When orthorhombic Zn₃Cd in No. 44 is calculated with MACE-MPA-0 (machine-learned potential), the volume is 17 Å³ per atom. When orthorhombic TaW in No. 65 is calculated with PET-MAD-S 1.6 (machine-learned potential), the volume is 17 Å³ per atom. When orthorhombic InGa₃Sb₄ in No. 38 is calculated with PBE+D3(BJ), the volume is 31 Å³ per atom. When MgZnSnO4 in Imma is calculated with rigid-ion Morse (force field), the volume is 11 Å³ per atom. When AlHf2NbO8 in I-4 is calculated with r2SCAN, the volume is 10 Å³ per atom. When trigonal SiGe₃O₈ in No. 156 is calculated with PBEsol, the volume is 20 Å³ per atom. We ran BLYP+D3 on orthorhombic Mg₃ZnSO₃ in No. 38 and found that its volume is 12 Å³ per atom. When monoclinic Hf₂ZrN₂ in No. 10 is calculated with PBE, the volume is 14 Å³ per atom. When rutile MoO₂ in No. 136 is calculated with WC, the volume is 11 Å³ per atom. Measurements on it find a volume of 11.02 Å³/atom (diffraction). We ran PBEsol on tetragonal Hf₂Ga in No. 140 and found that its volume is 19 Å³ per atom. Measurements on it find a volume of 19.74 Å³/atom (diffraction). When Mg4Se3Te in Cm is calculated with PBEsol, the volume is 28 Å³ per atom. We ran SevenNet-l3i5 (machine-learned potential) on Sn2Ge3Se2Te2S in Cm and found that its volume is 27 Å³ per atom. When cubic AlSb is calculated with PET-OMat-S (machine-learned potential), the volume is 30 Å³ per atom. Experiment gives it a volume of 28.86 Å³/atom (diffraction). We ran PBEsol on AsSbSeTe2 in Imm2 and found that its volume is 27 Å³ per atom. We ran PBE on orthorhombic SnGe in No. 69 and found that its volume is 24 Å³ per atom. We ran PBEsol on zinc-blende InSb and found that its volume is 35 Å³ per atom. When InSb (F-43m) is measured, the volume is 33.85 Å³/atom (diffraction). We ran PBE on 3C-SiC in F-43m and found that its volume is 11 Å³ per atom. In the lab, it shows a volume of 10.35 Å³/atom (diffraction). When Cd2I3Cl in R-3m is calculated with SevenNet-l3i5+D3(BJ) (machine-learned potential), the volume is 34 Å³ per atom. When monoclinic Si₂GeO₆ in No. 5 is calculated with PBE, the volume is 14 Å³ per atom. We ran PBE on trigonal SnGe₄Si in No. 156 and found that its volume is 25 Å³ per atom. We ran revPBE+D3(BJ) on rhombohedral K₃Zn₂HgSb₃ in No. 155 and found that its volume is 32 Å³ per atom. We ran PET-OMAD-S (machine-learned potential) on orthorhombic Pd₂Ga in No. 62 and found that its volume is 14 Å³ per atom. In the lab, it shows a volume of 14.43 Å³/atom (295 K, diffraction). When hexagonal Co₃Ge₂ in No. 187 is calculated with MACE-MPA-0 (machine-learned potential), the volume is 13 Å³ per atom. When monoclinic HfTiS₄ in No. 10 is calculated with PET-OMat-S+D3(BJ) (machine-learned potential), the volume is 20 Å³ per atom.